DFT results

- GeSi5 [No. 44], pressurized to 4 GPa: GGA-PBEsol (remark: without LO-TO splitting) top optical phonon 522 cm⁻¹
- Al3ScC3 [No. 194], biaxially strained by +0.75% in the (0001) plane: GGA-PBEsol (remark: without LO-TO splitting) top optical phonon 785 cm⁻¹
- 1T-HfS2, -3.6% biaxial strain parallel to (0001), zero out-of-plane strain: PBE+D3(BJ) (remark: without LO-TO splitting) top optical phonon 355 cm⁻¹ [lab value: unstrained HfS2 (1T, P-3m1): highest zone-centre phonon = 337.4 cm⁻¹ (single crystal, 300 K, Raman scattering)]
- WS2 [No. 194], biaxially strained by -2% in the (0001) plane: PBE+D3(BJ) (remark: without LO-TO splitting) top optical phonon 447 cm⁻¹ [lab value: unstrained WS2 (P63/mmc): highest zone-centre phonon = 438.3 cm⁻¹ (powder, 300 K, infrared reflectance)]
- 3R-MoS2 [R3m]: PBE+D3(BJ) (remark: without LO-TO splitting) top optical phonon 463 cm⁻¹ [lab value: MoS2 (P63/mmc): highest zone-centre phonon = 470 cm⁻¹ (300 K, infrared reflectivity)]
- ordered Sn0.5Si0.5C [No. 115], biaxially strained by +1.5% in the (110) plane: GGA-PBEsol (remark: without LO-TO splitting) top optical phonon 693 cm⁻¹
- VSe2, sheet, +0.8% biaxial strain in its plane: GGA-PBEsol (remark: not the ground state; without LO-TO splitting) top optical phonon 361 cm⁻¹
- ordered Cd0.5Zn0.5F2 [No. 65], under uniaxial strain of -3% in the [100] direction, other dimensions fixed: GGA-PBEsol (remark: without LO-TO splitting) top optical phonon 516 cm⁻¹
- ordered Si0.5Ge0.5 [No. 164], biaxially strained by +1.6% in the (11-20) plane: GFN1-xTB (tight binding) (remark: without LO-TO splitting) top optical phonon 426 cm⁻¹ [lab value: Si0.5Ge0.5 (diamond-type random alloy, Fd-3m): highest zone-centre phonon = 490 cm⁻¹ (film, 300 K, Raman scattering)]
- GeSSe [No. 156]: PBE+D3(BJ) (remark: without LO-TO splitting) top optical phonon 351 cm⁻¹
- cubic AlAs, pressurized to 3 GPa: GGA-PBEsol (remark: without LO-TO splitting) top optical phonon 369 cm⁻¹ [lab value: AlAs (zinc blende, F-43m) at ambient pressure: highest zone-centre phonon = 363 cm⁻¹ (Raman)]
- WP [No. 109]: r²SCAN (remark: without LO-TO splitting) top optical phonon 454 cm⁻¹
- MoTaS4 [No. 187]: r²SCAN+D3(BJ)-ATM (remark: without LO-TO splitting) top optical phonon 454 cm⁻¹
- zinc-blende ZnS [No. 216]: GGA-PBE (remark: without LO-TO splitting) top optical phonon 280 cm⁻¹ [lab value: highest zone-centre phonon = 277.5 cm⁻¹ (16 K, Raman scattering)]
- Cu2O [No. 224], biaxially strained by +1.6% in the (001) plane: rigid-ion Morse (force field) (remark: without LO-TO splitting) top optical phonon 721 cm⁻¹ [lab value: unstrained Cu2O (cuprite, Pn-3m): highest zone-centre phonon = 605 cm⁻¹ (single crystal, infrared reflectance with Kramers-Kronig transformation)]
- ordered Hf0.5Ti0.5Ge [No. 31]: PET-OMAD-S (machine-learned potential) (remark: without LO-TO splitting) top optical phonon 280 cm⁻¹
- LiF [Fm-3m]: DFT-LDA (remark: without LO-TO splitting) top optical phonon 351 cm⁻¹ [lab value: highest zone-centre phonon = 305.2 cm⁻¹]
- PdNa2I6 [No. 139]: PET-OMat-S (machine-learned potential) (remark: without LO-TO splitting) top optical phonon 208 cm⁻¹
- MoSeTe [No. 164]: PET-OMAD-S+D3(BJ) (machine-learned potential) (remark: without LO-TO splitting) top optical phonon 325 cm⁻¹
- GeSi2 [No. 44]: AM05 (remark: without LO-TO splitting) top optical phonon 478 cm⁻¹
- ordered Cd0.5Hg0.5S [No. 156], biaxially strained by +1.6% in the (10-10) plane: GGA-PBEsol (remark: without LO-TO splitting) top optical phonon 284 cm⁻¹
- fluorite-type CoSi2: GFN1-xTB (tight binding) (remark: without LO-TO splitting) top optical phonon 336 cm⁻¹
- CSi9 [No. 119]: GFN1-xTB (tight binding) (remark: without LO-TO splitting) top optical phonon 485 cm⁻¹
- CuAu-ordered In0.5Ga0.5P [No. 115]: GFN1-xTB (tight binding) (remark: without LO-TO splitting) top optical phonon 334 cm⁻¹ [lab value: In0.5Ga0.5P (alloy, F-43m): highest zone-centre phonon = 372 cm⁻¹ (infrared transmission)]